DFT results

| Compound | Space group | Case | Theory | Result | measured |
|---|---|---|---|---|---|
| GeZnSeTe | P-6m2, hexagonal | - | rev-vdW-DF2 | lattice constant a 4.168 Å; lattice constant c 16.16 Å; density 4.707 g/cm³; mean distance to the nearest neighbour 2.612 Å | - |
| CsGaRe2O6 | P4/mmm, tetragonal | -1% biaxial strain parallel to (001) | DFT-PBEsol | lattice constant a 5.869 Å; lattice constant c 3.807 Å; density 8.498 g/cm³; mean distance to the nearest neighbour 1.988 Å; shortest distance from Ga to its first shell of neighbours 1.865 Å; longest distance from Ga to its first shell of neighbours 1.865 Å | - |
| RhAl5 | Amm2, orthorhombic | uniaxial strain ∥ [010]: -1.5% | DFT-PBEsol | lattice constant a 4.445 Å; lattice constant b 2.918 Å; lattice constant c 13.87 Å; density 4.388 g/cm³; mean distance to the nearest neighbour 2.664 Å; shortest distance from Al to its first shell of neighbours 2.614 Å | - |
| KInH2O2 | Amm2, orthorhombic | - | rev-vdW-DF2 | lattice constant a 3.929 Å; lattice constant b 3.984 Å; lattice constant c 11.62 Å; density 3.430 g/cm³; mean distance to the nearest neighbour 1.439 Å | - |
| nickel(IV) oxide | R-3m, rhombohedral | +2.4% biaxial strain parallel to (0001) | PBE+D3(BJ) | lattice constant a 2.882 Å; lattice constant c 14.12 Å; density 4.450 g/cm³; mean distance to the nearest neighbour 1.900 Å; shortest distance from O to its first shell of neighbours 1.900 Å; longest distance from O to its first shell of neighbours 1.900 Å | - |
| CdSnTe2 | Cmmm, orthorhombic | - | DFT-PBE | lattice constant a 6.246 Å; lattice constant b 18.69 Å; lattice constant c 6.246 Å; density 6.646 g/cm³; mean distance to the nearest neighbour 3.082 Å; shortest distance from Cd to its first shell of neighbours 3.038 Å | - |
| SnSi3C2Ge2 | P3m1, trigonal | - | rVV10 | lattice constant a 3.200 Å; lattice constant c 15.06 Å; density 4.627 g/cm³; mean distance to the nearest neighbour 2.165 Å | - |
| Sn3SSe5 | R3, rhombohedral | -0.75% biaxial strain parallel to (0001) | PBE+D3(BJ) | lattice constant a 6.552 Å; lattice constant c 18.08 Å; density 5.802 g/cm³; mean distance to the nearest neighbour 2.664 Å; shortest distance from Sn to its first shell of neighbours 2.603 Å; longest distance from Sn to its first shell of neighbours 2.726 Å | - |
| ScTaO4 | P-4m2 | at 10 GPa | DFT (LDA) | lattice constant a 3.411 Å; lattice constant c 4.969 Å; density 8.329 g/cm³; change in volume -4.139 % | - |
| BaCrSb2 | I4/mmm, tetragonal | under 6 GPa | DFT-PBE | lattice constant a 4.242 Å; lattice constant c 23.92 Å; density 6.680 g/cm³; mean distance to the nearest neighbour 2.939 Å; shortest distance from Sb to its first shell of neighbours 2.685 Å; longest distance from Sb to its first shell of neighbours 2.999 Å | - |
| V2W3N5 | P-6m2, hexagonal | uniaxial strain ∥ [0001]: +1.2% | DFT-PBE | lattice constant a 2.823 Å; lattice constant c 14.18 Å; density 12.28 g/cm³; mean distance to the nearest neighbour 2.145 Å; shortest distance from V to its first shell of neighbours 2.098 Å; longest distance from V to its first shell of neighbours 2.120 Å | - |
| CdHg2Zn2S5 | Imm2 | +1.5% biaxial strain in the (010) plane | DFT-r2SCAN | lattice constant a 4.062 Å; lattice constant b 20.09 Å; lattice constant c 5.759 Å; density 5.688 g/cm³; mean distance to the nearest neighbour 2.425 Å; shortest distance from Hg to its first shell of neighbours 2.564 Å | - |
| rock-salt InAs | Fm-3m | - | DFT-r2SCAN | lattice constant a 5.682 Å; density 6.869 g/cm³; mean distance to the nearest neighbour 2.841 Å | InAs (F-43m): density 5.66 g/cm³ (300 K) |
| barium manganese tetrafluoride | Cmc21, orthorhombic | spins antiparallel between neighbouring (001) planes | DFT-r2SCAN | lattice constant a 4.250 Å; lattice constant b 15.01 Å; lattice constant c 5.938 Å; density 4.704 g/cm³; mean distance to the nearest neighbour 2.172 Å | BaMnF4 (Cmc21): a = 4.22, b = 15.1, c = 6 Å (255 K, diffraction, on the paper's own axes), density 4.66 g/cm³ (single crystal, X-ray density, single-crystal X-ray diffraction) |
| TiMnCuP | I41/amd | - | DFT-PBE | lattice constant a 3.567 Å; lattice constant c 33.05 Å | - |
| RuCoSi4 | R-3m, rhombohedral | under 16 GPa | DFT-PBEsol | lattice constant a 3.682 Å; lattice constant c 38.80 Å; density 5.957 g/cm³; mean distance to the nearest neighbour 2.274 Å; shortest distance from Ru to its first shell of neighbours 2.364 Å; longest distance from Ru to its first shell of neighbours 2.462 Å | - |
| Y3ScIn2N6 | Pmmm, orthorhombic | - | DFT-r2SCAN | lattice constant a 3.381 Å; lattice constant b 4.758 Å; lattice constant c 10.12 Å; density 6.379 g/cm³; mean distance to the nearest neighbour 2.364 Å; shortest distance from N to its first shell of neighbours 2.316 Å | - |
| ScInAlGaN4 | Imma | - | DFT-PBEsol | lattice constant a 6.137 Å; lattice constant b 6.225 Å; lattice constant c 8.678 Å; density 6.261 g/cm³; mean distance to the nearest neighbour 2.126 Å; shortest distance from In to its first shell of neighbours 2.257 Å | - |
| TiSiC2 | P3m1 | +3% biaxial strain in the (0001) plane | DFT-PBEsol | lattice constant a 3.277 Å; lattice constant c 15.55 Å; density 3.444 g/cm³; mean distance to the nearest neighbour 1.947 Å; shortest distance from C to its first shell of neighbours 1.853 Å; longest distance from C to its first shell of neighbours 2.064 Å | - |
| RbLiSr2Cl6 | P4/mmm, tetragonal | under 3 GPa | DFT-PBE | lattice constant a 5.460 Å; lattice constant c 10.92 Å; density 2.451 g/cm³; mean distance to the nearest neighbour 2.946 Å; mean distance from the Sr site to its 6 nearest neighbours 2.731 Å | - |
| HfTi | C2 | - | DFT-PBEsol | lattice constant a 9.456 Å; lattice constant b 5.161 Å; lattice constant c 5.668 Å; density 9.788 g/cm³; mean distance to the nearest neighbour 2.861 Å; β of the conventional cell 123.6 ° | - |
| γ-gallium monoselenide | R3m, rhombohedral | - | r2SCAN+D3(BJ) | lattice constant a 3.754 Å; lattice constant c 24.09 Å; density 5.040 g/cm³; mean distance to the nearest neighbour 2.443 Å; shortest distance from Ga to its first shell of neighbours 2.429 Å; longest distance from Ga to its first shell of neighbours 2.457 Å | a = 3.74, c = 23.86 Å (hexagonal, c = 23.86 polytype); GaSe (phase not stated): density 5.03 g/cm³ (298 K) |
| Mg2ZnO3 | P-3m1, trigonal | uniaxial strain ∥ [1-100]: +0.8% | DFT-r2SCAN | lattice constant a 3.005 Å; lattice constant c 7.292 Å; density 4.741 g/cm³; mean distance to the nearest neighbour 2.100 Å; shortest distance from Zn to its first shell of neighbours 2.133 Å; longest distance from Zn to its first shell of neighbours 2.153 Å | - |
| WAl2 | I41/amd, tetragonal | under 4 GPa | DFT-PBE | lattice constant a 3.929 Å; lattice constant c 23.19 Å; density 8.825 g/cm³; mean distance to the nearest neighbour 2.661 Å; mean distance from the W site to its 12 nearest neighbours 2.771 Å | - |
| Ti3VSi2Ge2 | Pmmm | at 12 GPa | DFT-PBE | lattice constant a 3.503 Å; lattice constant b 4.256 Å; lattice constant c 7.434 Å; density 5.932 g/cm³; mean distance to the nearest neighbour 2.542 Å; shortest distance from Ti to its first shell of neighbours 2.538 Å | - |
| WN | P63mc | - | DFT-PBEsol | lattice constant a 5.675 Å; lattice constant c 5.739 Å; density 16.42 g/cm³; mean distance to the nearest neighbour 2.155 Å; shortest distance from W to another atom 2.148 Å | WN (phase not stated): density 15940 kg/m³ |
| lead(II) zirconate | Amm2, orthorhombic | under 1.5 GPa | DFT-PBEsol | lattice constant a 4.092 Å; lattice constant b 5.838 Å; lattice constant c 5.953 Å; density 8.089 g/cm³; mean distance to the nearest neighbour 2.084 Å | PbZrO3 (Pbam) at ambient pressure: density 8.3 g/cm³; PbZrO3 (Amm2): a = 4.134, b = 5.89, c = 5.897 Å (diffraction, on the paper's own axes) |
| Hf2ZrO6 | I4/mmm, tetragonal | under 8 GPa | DFT-PBEsol | lattice constant a 3.537 Å; lattice constant c 15.00 Å; density 9.630 g/cm³; mean distance to the nearest neighbour 2.165 Å; mean distance from the Zr site to its 8 nearest neighbours 2.167 Å | - |
| Ga3PAsSb | P3m1 | - | DFT-PBEsol | lattice constant a 4.060 Å; lattice constant c 9.968 Å; density 5.098 g/cm³; mean distance to the nearest neighbour 2.439 Å | - |
| Sc2InAlN4 | R3m | +1.5% biaxial strain in the (0001) plane | DFT-PBEsol | lattice constant a 3.180 Å; lattice constant c 30.37 Å; density 5.390 g/cm³; mean distance to the nearest neighbour 2.204 Å; shortest distance from Sc to its first shell of neighbours 2.223 Å; longest distance from Sc to its first shell of neighbours 2.250 Å | - |
| InGa3O6 | Cm | +0.5% biaxial strain in the (010) plane | DFT-PBEsol | lattice constant a 11.52 Å; lattice constant b 3.169 Å; lattice constant c 6.783 Å; density 5.938 g/cm³; mean distance to the nearest neighbour 1.883 Å; shortest distance from Ga to its first shell of neighbours 1.789 Å | - |
| PtHg2 | P4/mmm, tetragonal | uniaxial strain ∥ [110]: +1.5% | DFT-r2SCAN | lattice constant a 4.798 Å; lattice constant c 2.951 Å; density 14.58 g/cm³; mean distance to the nearest neighbour 2.816 Å; shortest distance from Pt to its first shell of neighbours 2.816 Å; longest distance from Pt to its first shell of neighbours 2.951 Å | unstrained PtHg2 (P4/mmm): a = 4.68, c = 2.91 Å; unstrained PtHg2 (PtHg2 type, tetragonal, P4/mmm): density 15.6 g/cm³ (calculated from lattice parameters) |